compound & symmetry & system & method & remark & result & experimental value \\
\hline
hexagonal CsMgCl3 & P63/mmc & - & revPBE & - & calculated band gap 5.38 eV & band gap 8.5 eV \\
BaMnSb2 & I4/mmm & - & r2SCAN+rVV10 & - & largest spin moment on one atom 4.105 μB & ordered moment 3.95 μB (for Mn, at 4 K, by neutron diffraction, on a single crystal) \\
orthorhombic SnSi3Ge4 & Pmm2, #25 & - & r2SCAN meta-GGA & - & longest distance from Sn to its first shell of neighbours 2.614 Å & - \\
tetragonal Li2CuFeO3 & P42/mnm, #136 & - & PBE+U & - & lattice constant a 9.044 Å; lattice constant c 3.669 Å & - \\
β-quartz silicon(IV) oxide & - & +1.5% [1-100] uniaxial strain & r2SCAN meta-GGA & - & calculated smallest direct gap 6.502 eV & unstrained SiO2 (P42/mnm): optical gap 8.75 eV (single crystal, 290 K, optical absorption threshold) \\
trigonal TiWS3Se & P3m1, #156 & - & DFT-LDA & doubtful: it includes the strain energy of another functional's geometry & formation energy -1.06 eV per atom & - \\
InYAlN3 & P21 & - & HSE06 hybrid DFT & - & calculated smallest direct gap 3.364 eV & - \\
cubic Au3Ge & Fm-3m, #225 & fixed Au3Cd cell & r2SCAN meta-GGA & - & density of states within about 0.2 eV of the Fermi level 0.190 states/eV per atom; mean Fermi velocity 11.73 10⁵ m/s & - \\
hexagonal trilithium bismuthide & P63/mmc, #194 & - & DFT (PBE) & - & lattice constant a 4.789 Å; lattice constant c 8.510 Å; density 4.515 g/cm³; mean distance to the nearest neighbour 2.764 Å; shortest distance from Li to its first shell of neighbours 2.763 Å; longest distance from Li to its first shell of neighbours 3.142 Å & Li3Bi (Fm-3m): density 5.03 g/cm³ (X-ray density) \\
Ni8CN & Fm-3m & - & HSE06 hybrid DFT & - & calculated band gap 0.00 eV & - \\
hexagonal Nb3AlC2 & P63/mmc, #194 & +2% (0001) biaxial strain, out-of-plane dimension fixed & DFT (PBEsol) & - & density of states within about 0.4 eV of the Fermi level 0.346 states/eV per atom; energy relative to the unstrained cell 16.54 meV/atom; mean in-plane stress, positive in tension 9.579 GPa & - \\
Ag & Fm-3m & - & DFT (PBEsol) & - & bulk modulus 119 GPa & bulk modulus 100 GPa (approximate value) \\
orthorhombic HfTaNb2Si8 & Imm2, #44 & - & DFT (PBEsol) & - & formation energy -0.49 eV per atom & - \\
rhombohedral Zr3Mo3Bi2 & R32, #155 & under biaxial strain of -2% in the (0001) plane & DFT (PBE) & - & strain normal to the (0001) plane 2.474 % & - \\
tetragonal Ga5PAs4 & I-4, #82 & +1.5% (001) biaxial strain, out-of-plane dimension fixed & DFT (PBE) & - & calculated band gap 0.16 eV & GaP0.2As0.8 (alloy, F-43m): band gap 1.67 eV (polycrystal, 1e+17 carriers per cm³, 300 K, direct, electroreflectance) \\
tetragonal PbSc2SnO6 & P4/mmm, #123 & - & DFT (PBE) & - & density of states within about 0.2 eV of the Fermi level 0.709 states/eV per atom & - \\